compound  space group  method  bulk modulus K [GPa]  experimental value
skutterudite CoSb₃  -  BEEF-vdW  77  bulk modulus 84 GPa (skutterudite)
perovskite MgKF₃  -  vdW-DF-cx  67  bulk modulus 75.1 GPa (adiabatic)
PbBrF  P4/nmm  HSEsol, Reuss's bound, as under hydrostatic pressure  42  -
3C-SiC  F4̄3m  PBE0  233  bulk modulus 224 GPa (β (cubic))
delafossite CrCuO₂  -  SCAN  178  bulk modulus 156.7 GPa (powder, high-pressure X-ray diffraction)
olivine-type Al₂BeO₄  -  PBEsol, Reuss's bound at 300 K, on the crystal relaxed again in that  214  bulk modulus 240 GPa (chrysoberyl, single crystal, 298 K, adiabatic)
C15 V₂Ta  Fd3̄m  revTPSS  213  bulk modulus 194 GPa (resonant ultrasound spectroscopy)
gamma-CuI  F-43m  PET-OMat, Reuss's bound at 300 K, on a structure that the potential relaxed and DFT didn't  40  bulk modulus 36.6 GPa (powder, high-pressure neutron diffraction)
HoVO4  I41/amd  DFT (r2SCAN)  147  bulk modulus 143 GPa (powder, high-pressure X-ray diffraction in argon)
alpha-NiS  P63/mmc  DFT (PBE)  137  bulk modulus 156 GPa (NiAs type, isothermal, powder XRD)
AlTi₂N MAX phase  -  r²SCAN0  185  bulk modulus 169 GPa (powder, synchrotron X-ray diffraction in a diamond anvil cell to about 50 GPa)
LiF  -  PET-MAD, Reuss's bound at 300 K, on a structure that the potential relaxed and DFT didn't  60  bulk modulus 65 GPa (isothermal, static compression)
rutile TiO₂  -  vdW-DF3-opt2  222  bulk modulus 216 GPa (rutile, isothermal)
SrN₂O₆  Pa3̄  DFT (PBEsol)  35  bulk modulus 33.7 GPa (at 293 K)
chalcopyrite CuInSe2  I-42d  r²SCAN+D4  64  bulk modulus 75 GPa
face-centered cubic Pb  -  vdW-DF3-opt2  44  bulk modulus 44 GPa (approximate value)